Computed values

FeSi-type CoSi by PBEsol => volume 11 Å³/atom
VS2, sheet, +1.5% uniaxial strain in its plane, at right angles to a shortest lattice vector by LDA => work function 5.7 eV
Na2H2SbCl in Pm, at 3 GPa by PET-MAD-S 1.6 (machine-learned potential) => volume 18 Å³/atom
Nb4VC5 in R-3m, at 6 GPa by LDA => density of states within about 0.2 eV of the Fermi level 0.415 states/eV per atom
CoNiGeSi in Pmc2_1, +3.6% shear strain between [001] and [100] by LDA => mean distance to the nearest neighbour 2.256 Å, shortest distance from Ni to its first shell of neighbours 2.292 Å, longest distance from Ni to its first shell of neighbours 2.744 Å
MgSc2S4 thiospinel by r²SCAN => calculated band gap 2.0 eV; vs measured: band gap 3.0 eV (powder, 300 K, optical)
GeSc2SeTe3 in Imm2 by PBEsol => lattice constant a 5.701 Å, lattice constant b 5.723 Å, lattice constant c 11.46 Å, density 5.548 g/cm³, mean distance to the nearest neighbour 2.792 Å, shortest distance from Se to its first shell of neighbours 2.672 Å
Al2SeS in P3m1 by PBE+D3(BJ) => lowest optical phonon at the zone centre (negative if imaginary) 23.04 cm⁻¹
TiTaNbCo9 in P4mm by RPBE (remark: doubtful: it includes the strain energy of another functional's geometry) => energy of formation -0.1 eV/atom
Mn2ZrTiO6 in R3 by PBEsol => energy of formation -2.5 eV/atom
zinc-blende GaSb in F-43m by PBE => lattice constant a 6.215 Å, density 5.298 g/cm³, mean distance to the nearest neighbour 2.691 Å, shortest distance from Ga to another atom 2.691 Å; vs measured: a = 6.1 Å (300 K), density 5.61 g/cm³ (cubic)
NbSi4C5 in Imm2, at 4 GPa by CHGNet 0.3.0 (machine-learned potential) => volume 11 Å³/atom
W2IrCo5 in Amm2 by PBE => calculated band gap 0.0 eV
Ta6CN2 in P312, -0.8% biaxial strain in the (10-10) plane by BLYP => volume 14 Å³/atom
Ir2Hg2O7 in Fd-3m by MACE-MPA-0 (machine-learned potential) => volume 13 Å³/atom
wurtzite AlP in P6_3mc, +1% uniaxial strain along [1-100] by PBEsol => volume 21 Å³/atom